compound  space group  system  method  remark  ω_max(Γ) [1/cm]  measured
TaPtGa  F-43m  -  DFT-LDA  without LO-TO splitting  206  -
AlPS4  I-4  -  DFT (PBEsol)  without LO-TO splitting  542  -
As2 Ba1 Ga2 O7  R32  -  MACE-MPA-0 (machine-learned potential)  without LO-TO splitting  870  -
MgScCu2  Fm-3m  +1% biaxial strain in the (111) plane  DFT (PBEsol)  without LO-TO splitting  278  -
Au1 Cl2 Cs3  I4/mmm  -  HSE06 hybrid DFT  without LO-TO splitting  109  -
K1 O2 Rb1  C2/c  +2.25% uniaxial strain along [001], other dimensions held  r2SCAN meta-GGA  without LO-TO splitting  830  -
Au2 Ga1 Y3  P4/mmm  +0.75% uniaxial strain along [100]  DFT (PBEsol)  without LO-TO splitting  168  -
ferroelectric LiNbO3  R3c  +1% biaxial strain in the (11-20) plane  HSE06 hybrid DFT  without LO-TO splitting  910  unstrained LiNbO3 (R-3): highest zone-centre phonon 738 cm⁻¹ (powder, Raman scattering)